SevenNet-l3i5 (machine-learned potential) predicts that PtSr<sub>2</sub>H<sub>4</sub> [I4/mmm, no. 139] has an elastic constant C44 of 14.54 GPa, a Poisson's ratio (Hill average) of 0.263, a longitudinal speed of sound in a polycrystal of 3.202 km/s, a transverse speed of sound in a polycrystal of 1.817 km/s and an elastic Debye temperature of 243.9 K.
HISS gives Ca2Cu3 [P-3m1] a density of states within about 0.2 eV of the Fermi level of 0.420 states/eV per atom.
BEEF-vdW gives ZnSrO<sub>2</sub> [P3<sub>1</sub>21, no. 152] a hole mass (harmonic mean over directions) of 2.948 m_e, a shear modulus (Hill average) of 27.55 GPa, a Young's modulus (Hill average) of 74.84 GPa, an elastic constant C11 of 133.5 GPa and an elastic constant C12 of 83.94 GPa.
DFT-r2SCAN gives ZrHfLa<sub>2</sub>N<sub>2</sub>O<sub>4</sub> [C2, no. 5] a formation energy of -3.08 eV/atom.
DFT-r2SCAN predicts that V<sub>2</sub>S<sub>3</sub> [R-3c, no. 167] (under an applied pressure of 2 GPa) has a density of states within about 0.2 eV of the Fermi level of 0.570 states/eV per atom.
DFT-r2SCAN gives Cd<sub>4</sub>PdSr [F-43m, no. 216] a density of states within about 0.2 eV of the Fermi level of 0.095 states/eV per atom.
PBEsol+D3(BJ) gives In<sub>7</sub>P<sub>2</sub>Sb<sub>5</sub> [R3m, no. 160] (remark: doubtful: it includes the strain energy of another functional's geometry) a formation energy of 0.02 eV/atom.
DFT-r2SCAN gives TaNbZr<sub>2</sub>N<sub>4</sub> [Pmm2, no. 25] a density of states within about 0.2 eV of the Fermi level of 0.406 states/eV per atom.
DFT-r2SCAN predicts that Sn<sub>2</sub>Co<sub>3</sub>Ge<sub>2</sub> [Immm, no. 71] has a lowest optical phonon at the zone centre (negative if imaginary) of -79.04 cm⁻¹.
PET-OMAD-S (machine-learned potential) gives SiC [P3m1, no. 156] (+1.5% uniaxial deformation along [11-20]) a volume of 10.5 Å³/atom. In experiments on unstrained SiC (24-layer polytype, R3m), the volume is 10.37 Å³/atom (diffraction).
DFT (LDA) predicts that NiSiP [F-43m, no. 216] (remark: without LO-TO splitting) has a highest zone-center phonon frequency of 266 cm-1.
MVS gives Sn<sub>3</sub>SeTe<sub>2</sub> [Immm, no. 71] (constrained to the Pb<sub>3</sub>SeTe<sub>2</sub> lattice) a computed band gap of 0.27 eV.
WC gives ZnAuZrHf [P4mm, no. 99] a density of states within about 0.2 eV of the Fermi level of 0.905 states/eV per atom and a mean Fermi velocity of 2.541 10⁵ m/s.
DFT-r2SCAN gives RbK4CuSb2 [R-3m] a volume of 36.4 Å³/atom.
G0W0+BSE predicts that CsIF6 [R-3] (-2% biaxial strain in the (10-10) plane) has a binding energy of the lowest direct exciton of 2.213 eV, an energy of the lowest bright exciton of 5.120 eV and a refractive index at 589 nm with excitons of 1.606.
DFT (LDA) predicts that MoNaCl<sub>6</sub> [R-3, no. 148] has a volume of 22.4 Å³/atom.
PBEsol+D3(BJ) predicts that CsSr2O6I [R-3] has a hole mass (harmonic mean over directions) of 2.771 m_e, a shear modulus (Hill average) of 25.07 GPa, a Young's modulus (Hill average) of 65.95 GPa, an elastic constant C11 of 119.3 GPa and an elastic constant C12 of 59.47 GPa.
WC predicts that L12 Cu<sub>3</sub>Pd [Pm-3m, no. 221] has a density of states within about 0.2 eV of the Fermi level of 0.372 states/eV per atom.
HSE12 predicts that PtRh<sub>2</sub>Hf [P4/mmm, no. 123] has a computed band gap of 0.00 eV.
DFT-HSE06 gives RhScS [F-43m, no. 216] a computed smallest direct gap of 0.351 eV and a hole mass (harmonic mean over directions) of 0.188 m_e.
DFT-r2SCAN gives TiNb3CN3 [Pm-3m] (remark: doubtful) a density of states within about 0.2 eV of the Fermi level of 0.478 states/eV per atom.
DFT-HSE06 gives AgCuZr [P4/nmm, no. 129] (constrained to the ZrPdAg lattice) a computed band gap of 0.00 eV.
DFT-r2SCAN gives GaAl4P3As2 [R3m] (remark: without LO-TO splitting) a highest zone-center phonon frequency of 462 cm-1.
DFT-HSE06 gives GaLiMg<sub>2</sub>S<sub>4</sub> [I-42m, no. 121] a computed smallest direct gap of 4.397 eV and a hole mass (harmonic mean over directions) of 0.720 m_e.
DFT-r2SCAN predicts that Al<sub>2</sub>In<sub>3</sub>N<sub>2</sub>P<sub>3</sub> [R3m, no. 160] (+2.4% uniaxial deformation along [1-100]) (remark: without LO-TO splitting) has a highest zone-center phonon frequency of 704 cm-1.
DFT-r2SCAN gives GaInB<sub>2</sub>N<sub>4</sub> [I-42m, no. 121] a mean electron effective mass of 0.28 m_e.
MS-B86bl predicts that Ti<sub>2</sub>ZrSe<sub>6</sub> [R-3, no. 148] (under biaxial strain of +1.5% in the (0001) plane) (remark: doubtful: the gap is so narrow that the bands may be crossed or inverted) has a computed smallest direct gap of 0.496 eV.
r2SCAN+rVV10 gives In<sub>2</sub>LaSbTe<sub>6</sub> [Pm, no. 6] (remark: without LO-TO splitting) a highest zone-center phonon frequency of 194 cm-1.
DFT-r2SCAN gives AlB<sub>2</sub>N<sub>3</sub> [P6<sub>3</sub>mc, no. 186] (under biaxial strain of -1.5% in the (0001) plane) a computed band gap of 4.24 eV.
DFT-HSE06 predicts that In4GaP4Sb [Imm2] (at 1.5 GPa) has a lattice constant a of 4.162 Å, a lattice constant b of 4.164 Å, a lattice constant c of 29.61 Å, a density of 5.013 g/cm³, a mean distance to the nearest neighbour of 2.526 Å and a shortest distance from Sb to its first shell of neighbours of 2.735 Å.
DFT-r2SCAN gives Tl2Au2Se3S [Amm2] (-1.2% uniaxial strain along [010]) (remark: without LO-TO splitting) a highest zone-center phonon frequency of 303 cm-1.
DFT-r2SCAN predicts that LaPtAs [P63/mmc] has a computed band gap of 0.00 eV.